Computed values

According to vdW-DF, PdNi2 (space group C2/c) has a net magnetization of 0.56 μB/atom.
At the DFT (r2SCAN) level, 1T-TaS2 (space group P-3m1) shows an average DOS within approximately ±0.4 eV of the Fermi level of 0.468 states/eV per atom.
According to MACE-MPA-0 (machine-learned potential), the (010) ordered Ga0.75In0.25N surface (space group Cm) (thickness t = 8.3 Å) has a surface energy σ of 1.38 J/m2.
According to DFT (r2SCAN), a neutral missing S atom (v_S) (site 2 of 5) in ordered Hg0.4Zn0.6S (space group Cm) (30-site supercell, all Δμ = 0 relative to the elemental phases) has a formation energy E_f of 4.08 eV.
According to DFT (r2SCAN), the (010) β-NiAs2 surface (thickness t = 5.8 Å) has an average DOS within approximately ±0.2 eV of the Fermi level of 0.748 states/eV per atom.
According to PET-OMat-S (machine-learned potential), the (11-20) NaCs2Br3 surface (space group P-3m1) (thickness t = 9.5 Å) has a surface energy σ of 0.10 J/m2.
According to PBE+D3(BJ), As substituting for S in Janus SnSSe (space group P3m1) (1 in 9) has a substitution energy of 1.56 eV.
According to DFT (PBEsol), ordered In0.25Ga0.75Sb (space group P-43m) (remark: doubtful: the k-mesh, or the interpolation on it, may be too coarse) has a VRH shear modulus G of 16.74 GPa, an aggregate Young's modulus Y (VRH) of 45.09 GPa, a Hill-averaged Poisson ratio of 0.347, an empirical Vickers hardness estimate of 2.528 GPa, a polycrystalline P-wave velocity of 3.569 km/s and a speed of sound (shear waves, polycrystal) of 1.729 km/s.
According to DFT (PBE), the (100) ordered Al0.75In0.25 surface (space group I4/mmm) (thickness t = 8.4 Å) has a surface energy σ of 0.64 J/m2.
At the hybrid DFT (HSE06) level, Cu substituting for Pd in K2PdBr4 (space group P4/mmm) (16.7% Cu) shows a net μ_spin per cell of 1 μB and a largest single-site spin moment (m_max) of 0.518 μB.
According to SevenNet-l3i5 (machine-learned potential), rutile GeO2 has a ΔEf of -1.61 eV/atom. Experimentally, it has a formation enthalpy of -580.1 kJ/mol, or -2.004 eV/atom (298.15 K).
According to HSE06@PBE, rutile-type ZnF2 has a calculated largest energy gap near the Fermi level of 6.070 eV and a calculated E_gap (HOMO-LUMO) of 6.070 eV. As measured, it has a band gap of 7.0 eV.